Calculated properties

r²SCAN gives In7PAs6 (R3m) (+2% uniaxial strain along [11-20]) a lattice constant a of 4.298 Å, a c of 73.42 Å, a mass per unit volume of 5.375 g/cc, a nearest-neighbor distance averaged over all atoms of 2.626 Å, a min. In–1NN distance of 2.565 Å and a longest In–X distance (X = first-shell neighbor) of 2.653 Å. r²SCAN predicts that LaNb2Ru3 (P4/mmm) has a lattice constant a of 3.166 Å, a c of 10.77 Å, a mass per unit volume of 9.661 g/cc, a nearest-neighbor distance averaged over all atoms of 2.737 Å and a mean Nb–neighbor distance (8 nearest neighbors) of 2.702 Å. GGA-PBEsol gives InS4Zr2 (P2/m) a lattice constant a of 6.198 Å, a unit cell dimension b of 3.566 Å, a c of 7.710 Å, a mass per unit volume of 4.150 g/cc, a nearest-neighbor distance averaged over all atoms of 2.626 Å and a conventional unit-cell parameter β of 92.39 deg. HSE predicts that barium lutetium tantalate (Fm-3m) (remark: doubtful: the cell's symmetry or starting geometry may have kept it from a lower structure) has a lattice constant a of 8.384 Å. In experiments on Ba2LuTaO6 (Fm-3m), a = 8.376 Å (diffraction). r²SCAN predicts that caesium nitrate (Pmmn) has a lattice constant a of 5.590 Å, a unit cell dimension b of 6.173 Å, a c of 5.087 Å, a mass per unit volume of 3.688 g/cc, a nearest-neighbor distance averaged over all atoms of 1.638 Å and a mean N–neighbor distance (3 nearest neighbors) of 1.255 Å. In experiments on CsNO3 (P31), the density is 3.66 g/cm³ (298 K). GGA-PBEsol predicts that AlAsGa2P2 (Imm2) has a lattice constant a of 3.901 Å, a unit cell dimension b of 11.71 Å, a c of 5.519 Å, a mass per unit volume of 3.995 g/cc and a nearest-neighbor distance averaged over all atoms of 2.371 Å. r²SCAN gives GaInN4Sc2 (Amm2) a lattice constant a of 3.410 Å, a unit cell dimension b of 6.847 Å, a c of 9.550 Å, a mass per unit volume of 4.922 g/cc, a nearest-neighbor distance averaged over all atoms of 2.034 Å and a mean Sc–neighbor distance (4 nearest neighbors) of 2.092 Å. GGA-PBEsol predicts that As2HgO6 (P-31m) has a lattice constant a of 4.907 Å, a c of 5.009 Å, a mass per unit volume of 7.097 g/cc and a nearest-neighbor distance averaged over all atoms of 1.911 Å. In experiments on As2HgO6 (P-31m), a = 4.84, c = 4.98 Å (PbSb2O6 type).